{"formula": "BaCu₂O₂", "sg": "I4₁/amd, #141", "case": "rhodium dopant on a copper site (RhCu), site fraction 1/12", "xc": "DSH", "cell spin magnetic moment [μ_B]": 2}
{"formula": "La6ZnBi2", "sg": "P-62m", "case": "(10-10) surface, 15.0 Å film", "xc": "r²SCAN+D3(BJ)", "surface energy per unit area [J m-2]": 0.97}
{"formula": "Ru3Co5", "sg": "Pmm2", "xc": "BEEF-vdW", "mean density of states in a window of roughly ±0.4 eV centred on EF [states/eV per atom]": 1.187, "degree of spin polarisation around EF [%]": -21.69, "largest on-site spin moment [μ_B]": 1.722}
{"formula": "InGaAl₃P₅(112̄0) surface", "sg": "R3m, #160", "case": "t_film = 5.9 Å", "xc": "DFT (LDA)", "remark": "doubtful: it includes the strain energy of another functional's geometry", "surface energy per unit area [J m-2]": 1.07}
{"formula": "TaWCN(112̄0) surface", "sg": "P6̄m2, #187", "case": "t_film = 5.8 Å", "xc": "DFT (r2SCAN)", "surface energy per unit area [J m-2]": 3.34}
{"formula": "MgPtIn₄", "sg": "I4/mcm, #140", "case": "aluminum dopant on a platinum site (AlPt), site fraction 1/4", "xc": "DFT (PBEsol)", "substitution energy [eV]": 1.95}
{"formula": "CsLaTe₂(112̄0) surface", "sg": "R3̄m, #166", "case": "t_film = 11.7 Å", "xc": "HSEsol", "theoretical band-gap energy [eV]": 2.00}
{"formula": "α-tin(II) sulfide", "case": "arsenic dopant on a tin site (AsSn), site fraction 1/16", "xc": "r²SCAN+rVV10", "theoretical max. energy gap near EF [eV]": 0.558, "theoretical gap between the highest occupied and lowest unoccupied levels [eV]": 0.000, "expt.": "undoped SnS (Pnma): band gap = 1.01 eV (powder, diffuse reflectance spectroscopy)"}
{"formula": "Mg₃SSe₂(100) surface", "sg": "Immm, #71", "case": "t_film = 3.8 Å", "xc": "DFT (PBEsol)", "valence band maximum below the vacuum level [eV]": 5.48}
{"formula": "Ag₂TeS₃", "sg": "Cc, #9", "xc": "r²SCAN+D3(BJ)-ATM+SOC", "remark": "doubtful: it includes the strain energy of another functional's geometry", "formation energy per atom [eV per atom]": -0.13}
{"formula": "CoSe2", "case": "(001) film, about 10 Å thick, with Te for the outermost Se", "xc": "WC", "electron work function [eV]": 4.91}
{"formula": "Ti₂ZnN(001) surface", "sg": "Cmcm, #63", "case": "t_film = 8.3 Å", "xc": "rVV10", "remark": "doubtful: it includes the strain energy of another functional's geometry", "surface energy per unit area [J m-2]": 1.82}
{"formula": "Ba₃Zn₄Ga₂", "sg": "C2/m, #12", "case": "neutral vacancy on the zinc sublattice (VZn) (next to 2 Ga and 1 Zn), 27-atom host supercell", "xc": "r²SCAN+SOC", "mean density of states in a window of roughly ±0.4 eV centred on EF [states/eV per atom]": 0.800}
{"formula": "rhombohedral potassium niobium oxide", "sg": "R3m, #160", "xc": "SOGGA", "theoretical max. energy gap near EF [eV]": 2.285, "theoretical gap between the highest occupied and lowest unoccupied levels [eV]": 2.285}
{"formula": "TiNbC(112̄0) surface", "sg": "R3m, #160", "case": "t_film = 7.7 Å", "xc": "hybrid DFT (HSE06)", "theoretical band-gap energy [eV]": 0.00}
{"formula": "Mg2CoWO6", "sg": "R3", "case": "Ni substituting for Mg (site 1 of 2), 1 in 8", "xc": "DFT (r2SCAN)", "unit-cell edge length a [Å]": 5.116, "lattice parameter c [Å]": 13.88, "average bond length at the dopant site (6 nearest neighbors) [Å]": 2.082, "volumetric strain based on volume per atom [%]": -0.258}
{"formula": "Mn₆Co₂Al₇Ge", "sg": "I4mm, #107", "case": "middle impurity pair", "xc": "DFT (PBEsol)", "remark": "doubtful: the reference from which the result counts may be unsound", "E(pair) − E(isolated defects) [eV]": 0.191}
{"formula": "epsilon-InSe", "sg": "P-6m2", "case": "V substituting for Se (site 1 of 2), 1 in 16", "xc": "r²SCAN+rVV10", "unit-cell edge length a [Å]": 4.021, "lattice parameter c [Å]": 16.30, "average bond length at the dopant site (3 nearest neighbors) [Å]": 2.794, "volumetric strain based on volume per atom [%]": -3.112}
{"formula": "La2PdCu3As4", "sg": "P-4m2", "case": "Y substituting for La, 1 in 8", "xc": "HISS", "mean density of states in a window of roughly ±0.4 eV centred on EF [states/eV per atom]": 0.206}
{"formula": "Y₃Sc₂InN₆", "sg": "P4mm, #99", "xc": "r²SCAN+D3(BJ)", "theoretical max. energy gap near EF [eV]": 0.627, "theoretical gap between the highest occupied and lowest unoccupied levels [eV]": 0.627}
{"formula": "Mn₂IrNi₃Ga₂", "sg": "P4̄m2, #115", "case": "gold dopant on a nickel site (AuNi) (site 2 of 3), site fraction 1/12", "xc": "DFT (r2SCAN)", "mean density of states in a window of roughly ±0.4 eV centred on EF [states/eV per atom]": 0.362, "degree of spin polarisation around EF [%]": -8.02, "cell spin magnetic moment [μ_B]": 35.15, "largest on-site spin moment [μ_B]": 3.759}
{"formula": "Zr₄IrGa", "sg": "I422, #97", "case": "neutral vacancy on the gallium sublattice (VGa), 24-atom host supercell", "xc": "DFT (r2SCAN)", "mean radial displacement of the defect's first coordination shell (positive outward) [Å]": -0.041, "maximum change in position of a host atom [Å]": 0.091}
{"formula": "Ca₃SnSe₄(110) surface", "sg": "P4/mmm, #123", "case": "t_film = 11.8 Å", "xc": "DFT (PBEsol)", "valence band maximum below the vacuum level [eV]": 4.10}
{"formula": "Ti₅Co(101̄0) surface", "sg": "P6₃/mmc, #194", "case": "t_film = 14.1 Å", "xc": "DFT (PBEsol)", "electron work function [eV]": 3.88}